DFT-PBEsol gives Cd1 Mg4 S5 (space group I-4m2, #119) a static k value of 7.2.
DFT (LDA) predicts that zinc-blende AlP (space group F-43m) (+2.4% uniaxial strain along [111]) has a static k value of 10.6. As measured, unstrained AlP (F-43m) has a static permittivity of 9.8 (compilation).
DFT-HSE06 predicts that Hf2 N2 O1 (space group I4/mmm, #139) has a calculated minimum direct band gap of 3.370 eV.
DFT-PBEsol gives KRbCdSnCl6 (space group R3) a formation enthalpy of -1.48 eV atom⁻¹.
mBEEF gives Fe3 Mn2 (space group Fmmm, #69) an electronic density of states near the Fermi level (within about 0.2 eV) of 0.811 states/eV per atom, a spin polarization around the Fermi energy of 36.58 % and a maximum spin magnetic moment on a single atom of 2.457 μB.
DFT-r2SCAN gives In4 Pd7 Pt1 (space group P-1, #2) an average distance from Pt to its 12 nearest neighbors of 2.840 Å.
EAM (force field) predicts that Ta1 Ti1 W4 (space group Cmm2, #35) (remark: without LO-TO splitting) has a highest Γ-point phonon frequency of 254 1/cm.
DFT-PBEsol gives N2 Sn1 Y1 (space group R-3m, #166) (remark: without LO-TO splitting) a highest Γ-point phonon frequency of 447 1/cm.
DFT (LDA) gives Hg1 S2 Se2 Zn3 (space group Pm, #6) a formation enthalpy of -0.65 eV atom⁻¹.
rVV10 gives manganese thiogallate (space group P-3m1, #164) (remark: not the ground state) an electronic density of states near the Fermi level (within about 0.2 eV) of 0.185 states/eV per atom, a spin polarization around the Fermi energy of 43.53 % and a maximum spin magnetic moment on a single atom of 4.270 μB.
r2SCAN+rVV10 gives As1 B3 In1 P1 Sb2 (space group P1, #1) a formation enthalpy of 0.21 eV atom⁻¹.
DFT-HSE06 gives Ge1 Pb1 Si2 (space group Cm, #8) a calculated energy gap of 0.00 eV.
DFT-r2SCAN predicts that magnesium metavanadate (space group C2/m, #12) ((001)-plane biaxial strain: +1.6%) (remark: doubtful: this method may have relaxed the cell to another structure than the given one) has an average volume per atom of 13.2 Å³/atom. Experiment gives unstrained MgV2O6 (C2/m) a volume of 11.28 Å³/atom (diffraction).
DFT-PBEsol gives Ti3WCN3 (space group P4/mmm) an average volume per atom of 9.5 Å³/atom.
PET-OMat-S+D3(BJ) (machine-learned potential) predicts that Cd1 Cs2 La2 S6 Zn1 (space group Amm2, #38) has a formation enthalpy of -1.60 eV atom⁻¹.
DFT-PBEsol gives Co1 Mo1 (space group P4/mmm, #123) a frequency of the lowest Γ-point optical mode (negative values denote imaginary frequencies) of 181.7 1/cm.
DFT-PBEsol gives ScVO4 (space group C2/m) a m_e* of 1.56 m₀.
DFT-HSE06 gives Bi6 Ca4 O13 (space group Amm2, #38) (at 20 gigapascals) a calculated energy gap of 2.59 eV. As measured, Bi6 Ca4 O13 (Amm2) at ambient pressure has a band gap of 2.82 eV (powder, diffuse reflectance).
DFT (LDA) gives CaO3 (space group Aea2) a formation enthalpy of -1.85 eV atom⁻¹.
DFT-PBEsol gives Be1 Cd1 S1 Se1 (space group R3m, #160) a calculated minimum direct band gap of 1.056 eV.
PET-OMAD-S (machine-learned potential) predicts that Be2 Mg1 Te3 (space group Cc, #9) has an incompressibility of 48 GPa.
SevenNet-0 (machine-learned potential) predicts that Cu1 In1 O3 S1 Sr2 (space group P4/nmm, #129) ((001)-plane biaxial strain: +0.8%) has an average volume per atom of 16.9 Å³/atom.
DFT-PBEsol predicts that Ca2 N1 Ni1 Pt1 (space group P4/mmm, #123) has an average volume per atom of 16.9 Å³/atom.
RPA@r2SCAN predicts that O7 Si2 Sn1 Zr1 (space group C2, #5) has a formation enthalpy of -2.85 eV atom⁻¹.